Simulation summary

orthorhombic ordered Ga0.5Al0.5BSb2 (Pmm2), +1% biaxial strain in the (001) plane
functional: HSE06 hybrid DFT
computed bandgap: 0.51 eV

ScGe2TaO8 (I-4m2)
functional: SCAN
enthalpy of formation: -2.58 eV per atom

tetragonal LiCaN (P4_2/mmc)
functional: PBEsol+D3(BJ)
computed direct band gap: 1.658 eV

tetragonal ordered Mg0.6Zn0.4Te (I-4m2), +2.25% uniaxial strain along [001], other dimensions held
functional: mBEEF
computed bandgap: 2.24 eV

SrCo2Ge2 (Fmmm)
functional: HSE06 hybrid DFT
density of states within about 0.4 eV of the Fermi energy: 0.224 states/eV per atom
frequency of the highest optical mode at Γ in the computed cell: 307.0 cm⁻¹

cubic Fr2NaGaCl6 (Fm-3m)
functional: N12
conduction-band effective mass: 0.49 m0

rhombohedral CdGaAsSe (R3m)
functional: GGA-PBEsol
remark: doubtful: the gap is so narrow that the bands may be crossed or inverted
computed bandgap: 0.13 eV

cubic Sr2CdH6 (Fm-3m)
functional: GGA-PBEsol
remark: without LO-TO splitting
highest phonon wavenumber at q = 0 (without LO–TO splitting): 1250 cm⁻¹

orthorhombic MgZnHfO4 (Imma)
functional: GGA-PBEsol
remark: doubtful: two programs disagree under PBEsol
orientationally averaged effective hole mass (harmonic average): 1.241 m0

rhombohedral Nb2AuC (R-3m), +1% biaxial strain in the (10-10) plane
functional: MACE-MPA-0 (machine-learned potential)
V/N: 15.3 Å3/atom

tetragonal Ti8CuRuRh2 (I4/mmm)
functional: r2SCAN meta-GGA
D_calc: 6.873 g/cc
⟨d_NN⟩: 2.665 angstrom
unit-cell edge length a: 4.297 angstrom
unit-cell parameter c: 19.71 angstrom
Ti-site bond length averaged over the 14 nearest neighbours: 2.890 angstrom

HfSnO4 (P-421m)
functional: GGA-PBEsol
remark: doubtful: two programs disagree under PBEsol
lattice contribution to the thermal conductivity normal to the c axis at 300 K: 15.97 W m-1 K-1
average lattice thermal conductivity of the isotopically pure crystal at 300 K: 18.09 W m-1 K-1

trigonal Sn3S2Se4 (P-3m1)
functional: r²SCAN+D3(BJ)
D_calc: 5.396 g/cc
⟨d_NN⟩: 2.664 angstrom
unit-cell edge length a: 3.770 angstrom
unit-cell parameter c: 18.41 angstrom
Sn-site bond length averaged over the 6 nearest neighbours: 2.664 angstrom

CaF2 (Pnma)
functional: GGA-PBEsol
polycrystalline shear wave velocity: 3.016 km/s
θ_D from the mean sound velocity: 436.9 K
experimental value: CaF2 (fluorite, Fm-3m): transverse speed of sound 3.664 km/s (298 K, Hill average of single-crystal constants, pulse ultrasonic); CaF2 (phase not stated): Debye temperature 474 K (17 to 328 K, calorimetric, mean value fitted over the temperature range, heat capacity Debye fit)

trigonal ordered Hg0.75Zn0.25S0.75Se0.25 (P3m1)
functional: r2SCAN meta-GGA
D_calc: 6.948 g/cc
⟨d_NN⟩: 2.490 angstrom
unit-cell edge length a: 4.115 angstrom
unit-cell parameter c: 13.72 angstrom
Hg-site bond length averaged over the 4 nearest neighbours: 2.582 angstrom

cubic TiCo7 (Fm-3m)
functional: GGA-PBEsol
lowest zone-centre optic mode frequency (negative when imaginary): 115.0 cm⁻¹

tetragonal LiAgB2Se4 (I-4), on the lattice of LiAgB2S4
functional: revTPSS
computed bandgap: 1.55 eV

tetragonal Ag4In (I4/m)
functional: r²SCAN+D4
density of states within about 0.4 eV of the Fermi energy: 0.267 states/eV per atom

rhombohedral Au2LiZn4 (R-3m)
functional: HSE06 hybrid DFT
remark: doubtful: it includes the strain energy of another functional's geometry
enthalpy of formation: -0.29 eV per atom

monoclinic ordered Nb0.5Ta0.5Al3 (C2/m)
functional: GGA-PBEsol
θ_D from the mean sound velocity: 572.6 K

trigonal MgCd2Zn3Te6 (P3m1)
functional: r2SCAN meta-GGA
lowest zone-centre optic mode frequency (negative when imaginary): 20.85 cm⁻¹
⟨ε_∞⟩: 7.249
zero-frequency electronic refractive index (directional average): 2.692

orthorhombic Pb5Si3 (Amm2)
functional: N12
V/N: 32.1 Å3/atom

fluorite-type BaBr2
functional: DFT-LDA
lowest zone-centre optic mode frequency (negative when imaginary): 107.0 cm⁻¹

SnAs2Se2Te2 (R3m)
functional: r²SCAN+rVV10
V/N: 26.5 Å3/atom

orthorhombic ScZnGaO4 (Imma)
functional: GW (G₀W₀@PBE)
computed direct band gap: 4.398 eV

tetragonal MgAg2SiS4 (I-4)
functional: DFT-LDA
enthalpy of formation: -0.74 eV per atom

ScGeSbS4 (R3m)
functional: optB86b-vdW
orientationally averaged effective hole mass (harmonic average): 0.871 m0

Zr2SiSb3 (P-4m2)
functional: GGA-PBEsol
lowest zone-centre optic mode frequency (negative when imaginary): 79.65 cm⁻¹
basal-plane ρ_e-ph at 300 K: 18.72 micro-ohm cm
c-axis electron-phonon resistivity at 300 K: 95.10 micro-ohm cm
EPC constant λ: 0.261
electron mean free path at 300 K: 11.09 nm

L12 SnPt3 (Pm-3m)
functional: GGA-PBEsol
computed bandgap: 0.00 eV

Sc3Sb (Pm-3n)
functional: PET-MAD-S 1.6 (machine-learned potential)
Voigt–Reuss–Hill shear modulus: 32.38 GPa
Hill-averaged Young's modulus: 83.27 GPa
elastic stiffness constant C11: 127.6 GPa
elastic stiffness constant C12: 33.40 GPa
elastic stiffness constant C44: 25.10 GPa
polycrystalline Poisson's ratio ν (Hill average): 0.286

tetragonal Hf2GaSb3 (P-4m2), at 3 GPa
functional: r2SCAN meta-GGA
unit-cell edge length a: 3.873 angstrom
unit-cell parameter c: 8.605 angstrom
D_calc: 10.19 g/cc
⟨d_NN⟩: 2.874 angstrom
smallest first-neighbour distance of hafnium: 2.941 angstrom
maximum distance from Hf to its first-shell neighbors: 3.055 angstrom
experimental value: Hf2GaSb3 (P-4m2) at ambient pressure: a = 3.898, c = 8.627 Å (X-ray powder diffraction)

trigonal MnAl2Pd9 (P-3m1)
functional: r2SCAN meta-GGA
magnetic moment per atom: 0.38 Bohr magnetons per atom